trigonal C5Si4Sn in P3m1, #156 by PET-OMAD-S (machine-learned potential) → volume 11.4 Å³/atom
tetragonal InN2Sc in P4/mmm, #123 by LDA → volume 11.7 Å³/atom
orthorhombic B4Mo in Immm, #71, (001) plane strained biaxially by +2%, remaining dimensions unchanged by GGA-PBEsol → density of states within about 0.2 eV of the Fermi level 0.093 states/eV per atom, energy relative to the unstrained cell 13.41 meV/atom, mean in-plane stress, positive in tension 12.34 GPa
cubic MnS in Fm-3m, #225 by GGA-PBEsol → volume 15.9 Å³/atom; vs lab value: MnS (F-43m): volume 21.95 Å³/atom (diffraction)
tetragonal BiNO2Sr in I4/mcm, #140, P = 5 GPa by GGA-PBEsol → calculated band gap 0.00 eV
GaS, nanosheet, uniaxially strained in-plane by +1.6%, normal to a shortest lattice vector by r²SCAN → lowest optical phonon at the zone centre (negative if imaginary) 72.32 cm⁻¹
hexagonal O2Sn in P6_222, #180 by GGA-PBE → energy relative to the C2221 structure 29.93 meV/atom
orthorhombic AlGaInSb3 in Imm2, #44, uniaxial strain ε = +0.5% along [001] by PBE+D3 → volume 31.8 Å³/atom
zinc-blende InAs in F-43m, -3% biaxial strain in the (001) plane, other dimensions held by GGA-PBE → calculated band gap 0.00 eV; vs lab value: unstrained InAs (F-43m): band gap 0.35 eV (bulk)
monoclinic BInN2 in C2/m, #12 by rev-vdW-DF2 → volume 11.2 Å³/atom
trigonal Pt3SSe5 in P3m1, #156, +1.5% biaxial strain parallel to (0001) by PBE+D3(BJ) → volume 19.4 Å³/atom
Ga2InSb3 in P3m1 by PET-MAD-S 1.6 (machine-learned potential) → elastic constant C44 22.21 GPa, Poisson's ratio (Hill average) 0.266, Vickers hardness (empirical estimate) 3.767 GPa, longitudinal speed of sound in a polycrystal 3.758 km/s, transverse speed of sound in a polycrystal 2.122 km/s, elastic Debye temperature 223.8 K
fluorite-type CoSi2 in Fm-3m, -2.25% biaxial strain in the (110) plane by GFN1-xTB (tight binding) (remark: without LO-TO splitting) → top optical phonon 371 cm-1
trigonal AlAsBiP in P3m1, #156 by GGA-PBEsol → density of states within about 0.4 eV of the Fermi level 0.286 states/eV per atom
AlS, nanosheet by LAK → ionization energy 5.64 eV
rhombohedral Li2N6NbOs in R-3, #148 by MACE-MPA-0 (machine-learned potential) → lowest optical phonon at the zone centre (negative if imaginary) -179.0 cm⁻¹
tetragonal AlO4Sb in I-4, #82, P = 1.5 GPa by GGA-PBE → enthalpy relative to the P3121 structure 32.55 meV/atom
monoclinic In6SSe3Te2 in Cm, #8, -4.5% biaxial strain parallel to (010) by PBE+D3(BJ) → lattice constant a 16.40 Å, lattice constant b 4.238 Å, lattice constant c 12.04 Å, density 5.765 g/cm³, mean distance to the nearest neighbour 2.642 Å, shortest distance from S to its first shell of neighbours 2.515 Å
rhombohedral Ge3Si12Sn in R3m, #160, +0.75% biaxial strain parallel to (0001) by GGA-PBEsol → energy relative to the unstrained cell 1.311 meV/atom, mean in-plane stress, positive in tension 1.336 GPa
trigonal Ba2F6Mg in P-3m1, #164 by GGA-PBE → volume 17.3 Å³/atom
NbRuCoAl in P4mm, +1% uniaxial strain along [001] by SevenNet-0 (machine-learned potential) (remark: doubtful: it relaxed to a cell whose proportions differ from the given one's by over 8%; without LO-TO splitting) → top optical phonon 312 cm-1
trigonal PbSSeZn in P3m1, #156 by LDA → elastic constant C11 55.84 GPa, elastic constant C12 65.83 GPa, elastic constant C13 6.87 GPa, elastic constant C33 19.19 GPa, elastic constant C44 -15.18 GPa
cubic InS in F-43m, #216 by r2SCAN+rVV10 (remark: doubtful: it includes the strain energy of another functional's geometry) → energy of formation -0.34 eV/atom; vs lab value: InS (Pnnm): formation enthalpy -133.9 kJ/mol (298 K)
trigonal In4SSe3 in P3m1, #156, ordering with P3m1 symmetry, 0% of pairs unlike by SCAN → mean electron mass 0.11 m_e